In₄Se₃S (R3m), biaxial ε∥ = -0.8%, (0001) plane by PBE+D3(BJ) (remark: doubtful) → elastic strain energy 0.865 meV per atom
HfSiC₂ (P3m1), biaxial ε∥ = -1.5%, (0001) plane by WC → hole eff. mass (directional harmonic avg.) 1.353 m_e
AgCdVO₄ (Pnma) by GGA-PBE → lattice parameter along the a axis 10.02 Å, cell parameter along the b axis 7.064 Å, c 5.524 Å, crystallographic density Dx 5.696 g cm⁻³, avg. NN distance rNN 1.897 Å, shortest bond length from O to its first coordination sphere 1.708 Å [expt.: a = 9.786, b = 6.994, c = 5.439 Å (diffraction, on the paper's own axes)]
Ba2YNbO6 (Fm-3m) by GGA-PBEsol → average volume per atom 14.9 A^3/atom [expt.: volume 14.99 Å³/atom (diffraction)]
CrMnO₄ (Cmmm), under uniaxial strain of -2.25% in the [100] direction by GGA-PBEsol → average volume per atom 9.0 A^3/atom [expt.: unstrained CrMnO4 (Cmcm): volume 12.84 Å³/atom (298 K, diffraction)]
InAlBi₂ (P-4m2), biaxial ε∥ = +1.6%, (001) plane by GGA-PBE → computed Eg 0.00 eV
shandite (Ni₃Pb₂S₂), biaxial ε∥ = +1.5%, (0001) plane by SCAN → computed Eg 0.00 eV
HfGeSi₄N₈ (I-4), biaxial ε∥ = -4.5%, (001) plane by PET-MAD-S 1.6 (machine-learned potential) → elastic strain energy 37.46 meV per atom, average in-plane stress (tensile positive) -12.69 GPa
AlSb (aluminum antimonide) by LDA → optical birefringence (extraordinary minus ordinary) 0.000
Ni₂AuAg (C2/m), ↑↓↑↓ spin stacking of (100) planes by GGA-PBEsol → net spin moment 0.00 μB/atom
SnO₂ (stannic oxide), two-dimensional crystal by HSE → E_vac − E_CBM 5.18 eV
GaAlNSb (R3m) by rev-vdW-DF2 → formation enthalpy -0.16 eV/atom
KCr8O13 (R-3) by PBE+U → average volume per atom 11.3 A^3/atom
TiO₂ (titania) (Pnma) by GGA-PBEsol (remark: doubtful: it includes the strain energy of another functional's geometry) → formation enthalpy -3.10 eV/atom [expt.: TiO2 (phase not stated): formation enthalpy -939.7 kJ/mol (298.15 K)]
Ba₂ZnB₆O₁₂ (R-3) by SevenNet-0 (machine-learned potential) (remark: without LO-TO splitting) → highest optical phonon frequency at Γ 1483 1/cm
AgCuAs₂S₂ (Pmn2₁) by r2SCAN+D4 → average volume per atom 20.9 A^3/atom
CoNi2Si6 (Immm), -1.5% biaxial strain in the (001) plane by GGA-PBEsol → average volume per atom 12.5 A^3/atom
thiospinel ZnCo₂S₄, biaxial ε∥ = +1.2%, (110) plane by GGA-PBEsol → crystallographic density Dx 4.782 g cm⁻³, avg. NN distance rNN 2.250 Å, shortest bond length from S to its first coordination sphere 2.234 Å, maximum distance from S to its first-shell neighbors 2.335 Å, perpendicular strain ε⊥ along the (110) normal -0.940 %
TiTa₂NbO₈ (C2/m) by BLYP → computed Eg 0.00 eV
InGa₃Se₄ (P3m1), biaxial ε∥ = +2%, (0001) plane by r2SCAN+rVV10 → computed minimum direct band gap 0.678 eV
W4Ni3 (Fmm2) by revPBE (remark: doubtful: it includes the strain energy of another functional's geometry) → formation enthalpy 0.10 eV/atom
Ga₂PF (R3m) by rev-vdW-DF2 → average volume per atom 18.3 A^3/atom
CuPd₅P₂As₂ (Fmm2), biaxial ε∥ = -1.2%, (010) plane by PET-OMat-S (machine-learned potential) → average volume per atom 18.1 A^3/atom
Sn2GeSiO6 (R3) by GGA-PBE → hole eff. mass (directional harmonic avg.) 0.488 m_e
Co (Fm-3m) by LDA → net spin moment 1.47 μB/atom [expt.: saturation moment per atom 1.7 μB (fcc, bulk phase value)]
PbFBr (P4/nmm) by MACE-MPA-0 (machine-learned potential) → average volume per atom 23.9 A^3/atom [expt.: volume 22.10 Å³/atom (diffraction)]
BaSr3Cr4O12 (P1) by PBE+U → lattice parameter along the a axis 5.508 Å, cell parameter along the b axis 5.508 Å, c 7.846 Å
Te₂GeO₆ (P2₁/c), under uniaxial strain of +1% in the [001] direction by GGA-PBEsol → average volume per atom 14.7 A^3/atom [expt.: unstrained Te2GeO6 (P21/c): volume 14.81 Å³/atom (293 K, diffraction)]
CdZn₃S₃Se (P3m1) by Stillinger-Weber (force field) → C44 33.29 GPa, ν (Hill average) 0.302, vL (polycrystal) 5.255 km/s, transverse acoustic velocity vT in polycrystalline form 2.796 km/s, ΘD (elastic) 333.0 K
InAlPAs (Pmm2) by GGA-PBE → wavenumber of the lowest-lying optical phonon at the Brillouin zone centre (negative if imaginary) 80.20 1/cm
NaLaHf₂O₆ (I-42m), biaxial ε∥ = +1%, (110) plane by r²SCAN (remark: doubtful) → elastic strain energy 2.958 meV per atom
Nb5Pt3Si8 (Pm) by rev-vdW-DF2 → formation enthalpy -0.42 eV/atom